Simulation summary

[PET-OMAD-S (machine-learned potential)] hexagonal hafnium diboride: average volume per atom = 9.8 Å³ per atom; vs observed: volume 9.90 Å³/atom (diffraction)
[DFT (LDA)] antimony (Sb), slab model of the (0001) surface, around 15 Å in thickness: workfunction = 4.48 eV
[DFT-r2SCAN] (010)-oriented As2B3Sb surface (space group Imm2), slab thickness = 10.5 Å: surface energy = 1.62 J/m2
[HSE06+D3(BJ)-ATM] (11-20)-oriented ordered ZnS0.5Se0.5 surface (space group P3m1), slab thickness = 5.9 Å: calculated direct band gap = 3.398 eV
[DFT-r2SCAN] Al2NbNi (space group I-4m2), point defect Sn_Al (site 1 of 2), 1 out of 18: D(E) averaged from about 0.4 eV below to about 0.4 eV above E_F = 0.804 states/eV per atom
[DFT-PBEsol] HfSnO4 (space group Cmmm), (100) surface, 16.9 Å film: electron affinity χ = 6.00 eV
[revPBE] Br3PbTl (space group Pnma) (remark: doubtful): directional harmonic mean hole mass ⟨1/m_h*⟩⁻¹ = 0.858 m_0
[PET-OMat-S+D3(BJ) (machine-learned potential)] ordered W0.75Mo0.25SeTe (space group Cm): Voigt–Reuss–Hill shear modulus = 32.38 GPa, VRH-averaged elastic modulus E = 80.31 GPa
[r²SCAN+D3(BJ)] SiS2, Se substituting for S in a sheet, 1 in 24: calculated largest eigenvalue gap in the neighborhood of the Fermi level = 1.986 eV, calculated E_gap (HOMO-LUMO) = 1.986 eV
[MACE-MPA-0+D3(BJ) (machine-learned potential)] ordered GaP0.2As0.4Sb0.4 (space group Cm), neutral point defect V_Ga (site 2 of 5), relative to the pure elements, supercell of 30 atoms: formation energy = 1.81 eV
[rVV10] TaMoSe4 (space group Cm), sheet, 2 layers: D(E) averaged from about 0.2 eV below to about 0.2 eV above E_F = 0.626 states/eV per atom
[DFT-PBE] (111)-oriented bcc indium surface, slab thickness = 5.5 Å: surface energy = 0.32 J/m2; vs observed: In (I4/mmm): mean surface energy 0.63 J/m² (generally measured just below melting point)
[RPBE] BaTiO3 (space group Amm2), neutral Ba vacancy, under +2.4% of biaxial strain in the (001) plane, 30-atom cell (remark: doubtful): total spin moment m_s of the cell = 1.974 Bohr magnetons, largest single-site spin moment (m_max) = 0.164 Bohr magnetons
[mBJ] PbS2Sn (space group Amm2), neutral point defect V_Pb, 24-site supercell: calculated largest eigenvalue gap in the neighborhood of the Fermi level = 1.261 eV, calculated E_gap (HOMO-LUMO) = 0.000 eV; vs observed: undoped PbS2Sn (Pnma): optical gap 1.05 eV
[PBE+D3(BJ)] ordered PtSSe0.5Te0.5 (space group P3m1), point defect Br_S (site 2 of 2), 1 out of 8: D(E) averaged from about 0.4 eV below to about 0.4 eV above E_F = 0.342 states/eV per atom
[MACE-MPA-0 (machine-learned potential)] NiAl7 (space group I4/mmm): Voigt–Reuss–Hill shear modulus = 26.08 GPa, VRH-averaged elastic modulus E = 71.90 GPa, C11 = 144.9 GPa, C12 = 74.69 GPa, C13 = 75.93 GPa, C33 = 143.0 GPa
[MACE-MPA-0 (machine-learned potential)] CdInAlO4 (space group R3m), (11-20) surface, 6.7 Å film: surface energy = 0.78 J/m2
[DFT-PBE] (0001)-oriented α-quartz silicon dioxide surface, slab thickness = 7.3 Å: IP = 8.46 eV; vs observed: SiO2 (amorphous): ionisation energy 9.4 eV
[RPBE] (11-20)-oriented ordered HgS0.5Se0.5 surface (space group P3m1), slab thickness = 6.4 Å: IP = 5.53 eV
[DFT-PBE] ordered In2Te0.5S2.5, 2D form: mean nearest-neighbour (NN) spacing = 2.627 Å, out-of-plane distance between the outermost atoms = 6.424 Å, a-axis length = 3.872 Å, unit cell dimension b = 6.847 Å, average bond length from S to its 3 closest atoms = 2.616 Å, average bond length from Te to its 3 closest atoms = 3.053 Å
[LDA (VWN)] titanium mononitride (TiN), (001)-oriented surface, slab thickness = 4.2 Å (remark: doubtful: it includes the strain energy of another functional's geometry): surface energy = 1.86 J/m2
[PBE+D3] (100)-oriented ordered AlP0.6As0.4 surface (space group Imm2), slab thickness = 5.9 Å: calculated direct band gap = 0.496 eV
[DFT-HSE06] (11-20)-oriented Hg3SSeTe surface (space group P3m1), slab thickness = 4.5 Å: IP = 5.86 eV
[revPBE+D3(BJ)] gallium(III) nitride (GaN), point defect O_N, 1 out of 18: calculated largest eigenvalue gap in the neighborhood of the Fermi level = 1.560 eV, calculated E_gap (HOMO-LUMO) = 0.000 eV; vs observed: undoped GaN (P63mc): band gap 3.39 eV (bulk)
[DFT-PBE] AlGa2P3 (space group P3m1): calculated largest eigenvalue gap in the neighborhood of the Fermi level = 1.518 eV, calculated E_gap (HOMO-LUMO) = 1.518 eV
[DFT-PBE] RbNaH2O2 (space group Pm), neutral H vacancy (site 2 of 2), 48-atom cell: mean radial shift ⟨Δr⟩ of the defect's first neighbours (negative if inward) = 0.941 Å, maximum displacement of a host atom from its unrelaxed position = 1.246 Å
[DFT-PBEsol] ordered In0.5Ga0.5P0.5Sb0.5 (space group Pmm2), point defect Ge_Sb, Ge doping level: 12.5%: calculated E_gap (HOMO-LUMO) = 0.000 eV
[PET-MAD-S 1.6 (machine-learned potential)] H4KNaPd (space group I-4m2): bulk modulus = 19 GPa
[PET-MAD-S 1.6 (machine-learned potential)] ordered Ge0.25Si0.75 (space group R3m), neutral point defect Si_Ge (site 1 of 2), 32-atom cell, Si-rich growth conditions: formation energy = -0.01 eV
[PET-OMat-S (machine-learned potential)] ordered In0.5Al0.5N (space group P3m1), neutral point defect V_N (next to 1 Al and 3 In), relative to the pure elements, supercell of 36 atoms: formation energy = 1.20 eV
[PBE0@PBE] CdZnSSe (space group P3m1), (11-20) surface, 4.1 Å film: calculated direct band gap = 4.172 eV; vs observed: Cd0.5Zn0.5S0.5Se0.5 (wurtzite, P63mc): band gap 2.43 eV (film, 300 K, optical transmission)
[PET-OMAD-S (machine-learned potential)] (010)-oriented MoTaW surface (space group Fmm2), slab thickness = 11.3 Å: surface energy = 3.03 J/m2